Computed values

When InGaN₂ (P3m1) (+1% (0001) biaxial strain) is calculated with PBE, the lattice constant a is 3.432 Å, the lattice constant c is 5.531 Å, the density is 6.255 g/cm³, the mean distance to the nearest neighbour is 2.025 Å, the shortest distance from N to its first shell of neighbours is 1.949 Å and the longest distance from N to its first shell of neighbours is 2.201 Å.

When Li₂MgSi₂O₆ (R3̄) is calculated with PBE, the lattice constant a is 5.067 Å, the lattice constant c is 15.72 Å, the density is 2.712 g/cm³ and the mean distance to the nearest neighbour is 1.720 Å.

When monoclinic GaAlO₃ (-1% (001) biaxial strain) is calculated with PBEsol, the lattice constant a is 11.99 Å, the lattice constant b is 2.970 Å, the lattice constant c is 5.752 Å, the density is 4.826 g/cm³, the mean distance to the nearest neighbour is 1.805 Å and the shortest distance from Al to its first shell of neighbours is 1.763 Å.

We ran PBEsol on Cu3S2Se (P-6m2) (-4.5% biaxial strain in the (0001) plane) and found that its lattice constant a is 3.630 Å, its lattice constant c is 17.02 Å, its density is 5.707 g/cm³, its mean distance to the nearest neighbour is 2.188 Å, its shortest distance from Cu to its first shell of neighbours is 2.096 Å and its longest distance from Cu to its first shell of neighbours is 2.310 Å.

We ran PBEsol on Pt₄GeSi₃ (Pm) (uniaxially strained by -2.4% along [100]) and found that its lattice constant a is 5.495 Å, its lattice constant b is 3.664 Å, its lattice constant c is 6.002 Å, its density is 12.88 g/cm³, its mean distance to the nearest neighbour is 2.421 Å and its shortest distance from Ge to its first shell of neighbours is 2.491 Å.

When InOF (Fddd) (-0.75% (010) biaxial strain) is calculated with PBE, the lattice constant a is 7.088 Å, the lattice constant b is 8.540 Å, the lattice constant c is 10.24 Å, the density is 6.419 g/cm³, the mean distance to the nearest neighbour is 2.159 Å and the shortest distance from F to its first shell of neighbours is 2.157 Å. When InOF (Fddd) is measured, a = 7.039, b = 8.356, c = 10.186 Å (diffraction, on the paper's own axes). When unstrained InOF (Fddd) is measured, the density is 6.6 g/cm³.

We ran PBEsol on tetragonal Ba₂CoSi₂O₇ and found that its lattice constant a is 8.204 Å, its lattice constant c is 5.408 Å, its density is 4.578 g/cm³, its mean distance to the nearest neighbour is 1.832 Å, its shortest distance from Si to its first shell of neighbours is 1.613 Å and its longest distance from Si to its first shell of neighbours is 1.679 Å. When it is measured, a = 8.171, c = 5.337 Å (293 K, diffraction).

When alpha-GaN (uniaxially strained by -1% along [11̄00]) is calculated with PBE, the lattice constant a is 3.197 Å, the lattice constant c is 5.252 Å, the density is 5.941 g/cm³, the mean distance to the nearest neighbour is 1.960 Å, the shortest distance from N to its first shell of neighbours is 1.960 Å and the longest distance from N to its first shell of neighbours is 1.975 Å. When unstrained GaN (P63mc) is measured, a = 3.19, c = 5.189 Å and the density is 6.1 g/cm³ (298 K).